Eu3(BO3)2 in C2/c / hybrid DFT (HSE06) / calculated minimum direct band gap 2.36 eV / calculated Eg^SOC 2.17 eV
cubic Mg2MoO4 in Fd-3m, no. 227 / r2SCAN+U / calculated minimum direct band gap 2.35 eV
rhombohedral Al18O32Zn5 in R3m, no. 160 / hybrid DFT (HSE06) / calculated minimum direct band gap 5.50 eV / ρ 4.28 g/cm³ / signed distance to the hull of all other phases (positive above) 18 meV/atom
spinel CuIn5S8 / hybrid DFT (HSE06) / calculated minimum direct band gap 1.24 eV; vs expt.: CuIn5S8 (alloy, Fd-3m): smallest direct gap = 1.62 eV (300 K, photoresponse edge of a surface barrier)
triclinic In14MgO24Tc in P1, no. 1 / hybrid DFT (HSE06) / calculated minimum direct band gap 2.18 eV
tetragonal O4TiV in I-4, no. 82 / r2SCAN+U / calculated minimum direct band gap 0.84 eV
LiCuNi2V2O8 in C2/m / hybrid DFT (HSE06) / calculated minimum direct band gap 2.89 eV
rhombohedral DyRbTe2 in R-3m, no. 166 / hybrid DFT (HSE06) (remark: 4f levels left out) / calculated minimum direct band gap 2.98 eV / calculated Eg^SOC 1.72 eV
trigonal Cu5O3Tl in P-3m1, no. 164 / r2SCAN+U+rVV10 / calculated minimum direct band gap 1.61 eV
rhombohedral BiCa2O6Sb in R3, no. 146 / hybrid DFT (HSE06) / calculated minimum direct band gap 4.01 eV / calculated Eg^SOC 3.61 eV
2H-vanadium(IV) telluride / hybrid DFT (HSE06) / calculated minimum direct band gap 1.09 eV
tetragonal F2Se3Zn4 in I41/amd, no. 141 / hybrid DFT (HSE06) / calculated minimum direct band gap 2.96 eV
monoclinic Ga2S3 in Cc / hybrid DFT (HSE06) / calculated minimum direct band gap 2.94 eV; vs expt.: band gap = 3.2 eV
triclinic InLiS5Zn3 in P1, no. 1 / hybrid DFT (HSE06) / calculated minimum direct band gap 3.05 eV / calculated Eg^SOC 3.03 eV
NbReO6 in P-1 / hybrid DFT (HSE06) / calculated minimum direct band gap 1.94 eV / calculated Eg^SOC 1.94 eV
trigonal RuBr2 (ruthenium dibromide) in P-3m1, no. 164 / hybrid DFT (HSE06) / calculated minimum direct band gap 2.48 eV / calculated Eg^SOC 2.42 eV